First-principles data

At the HSE06@PBE level, Sb4SeTe5 (space group P1) (+1% (100) biaxial strain) shows a computed minimum vertical band gap of 0.406 eV. At the PBEsol level, GaAlBi2 (space group P3m1) (under uniaxial strain of -1.5% in the [0001] direction) shows a mean atomic volume of 31.6 Å³/atom. At the PBE level, beta-FeB (+2% (001) biaxial strain) (remark: doubtful) shows a strain energy E_s of 9.368 meV per atom. At the PET-OMat-S (machine-learned potential) level, cubic perovskite LaAlO3 ((111) plane strained biaxially by +2%, remaining dimensions unchanged) (remark: without LO-TO splitting) shows a highest phonon wavenumber at q = 0 (without LO–TO splitting) of 601 cm-1. At the HSE06@PBE level, monoclinic HfO2 (space group P21/c) ((001) plane strained biaxially by +3%, remaining dimensions unchanged) shows a computed minimum vertical band gap of 5.869 eV. In experiments on unstrained HfO2 (monoclinic, P21/c), the smallest direct gap is 5.61 eV (powder, 300 K, diffuse reflectance). At the PBE+U level, Mg4GdCu (space group Cmmm) shows a lattice parameter along the a axis of 13.61 Å, a b-axis length of 20.42 Å and a length of lattice vector c of 3.908 Å. At the PBEsol level, CoNi2Al3 (space group P4/mmm) (-1% (001) biaxial strain) shows a density of states within about 0.4 eV of the Fermi energy of 0.507 states/eV per atom, a max. atomic spin moment m_s of 0.000 μ_B, a strain energy E_s of 0.756 meV per atom and a half-trace of the in-plane stress tensor (compression negative) of -0.992 GPa. At the Stillinger-Weber (force field) level, Zn5SSe3Te (space group Imm2) shows a mean atomic volume of 23.4 Å³/atom. At the PET-OMat-S (machine-learned potential) level, ZrTa5C6 (space group P-3m1) shows a softest optical mode frequency at q = 0 (negative if unstable) of 71.78 cm-1. According to PBE, HfNb2WN2 (space group P4mm) has a computed bandgap energy of 0.00 eV. At the HSE06 level, zircon-type ThGeO4 (under uniaxial strain of -3% in the [100] direction) shows a computed minimum vertical band gap of 5.887 eV. According to GW (G₀W₀@PBE), tetragonal perovskite PbTiO3 (under uniaxial strain of +1.5% in the [110] direction) has a computed bandgap energy of 3.77 eV. According to PBE, rock-salt LaSe (space group Fm-3m) has a mass density of 6.361 g/cm3, an average nearest-neighbor distance of 3.052 Å, a lattice parameter along the a axis of 6.105 Å and a mean distance d_avg of the 6 nearest atoms from the Se site of 3.052 Å. As measured, LaSe (Fm-3m) has a = 6.066 Å (NaCl type). At the r2SCAN level, LaBiFe2O6 (space group R3) (+1.6% (0001) biaxial strain) shows a max. atomic spin moment m_s of 3.940 μ_B, a strain energy E_s of 6.660 meV per atom and a half-trace of the in-plane stress tensor (compression negative) of 5.284 GPa. At the r2SCAN+D3(BJ)-ATM level, V2Sn2S7Se (space group P3m1) (under uniaxial strain of +2% in the [11-20] direction) shows a max. atomic spin moment m_s of 1.263 μ_B. At the r2SCAN level, AuCuSnBi (space group P3m1) (+2% (11-20) biaxial strain) shows a density of states within about 0.2 eV of the Fermi energy of 0.414 states/eV per atom, an average v_F of 8.424 10⁵ m/s, a strain energy E_s of 5.088 meV per atom and a half-trace of the in-plane stress tensor (compression negative) of 1.756 GPa. According to PET-OMAD-S (machine-learned potential), Heusler AlTaRu2 has a bulk elastic modulus of 237 GPa. According to MACE-MPA-0 (machine-learned potential), CuMgO2 (space group P-6m2) has a softest optical mode frequency at q = 0 (negative if unstable) of 172.2 cm-1. At the PBEsol level, WRuIrCo (space group Pmmm) (+0.75% uniaxial strain along [100]) shows a mean atomic volume of 13.3 Å³/atom. At the HSE06@PBE level, Li2BaSrH6 (space group P4/mmm) shows a computed bandgap energy of 2.98 eV. According to LDA, TaSi4C5 (space group R3m) has a mean atomic volume of 10.9 Å³/atom. At the PBEsol level, LaSc2S4Br (space group P4/mmm) shows a bulk elastic modulus of 57 GPa. According to PBE, brownmillerite Sr2In2O5 (space group Ima2) (under uniaxial strain of +0.8% in the [100] direction) has a mean atomic volume of 16.4 Å³/atom. In the lab, unstrained Sr2In2O5 (Ima2) shows a volume of 15.46 Å³/atom (diffraction). At the GLLB-SC level, Cs2LiBiBr6 (space group Fm-3m) (-0.5% uniaxial strain along [111]) shows a computed minimum vertical band gap of 5.152 eV.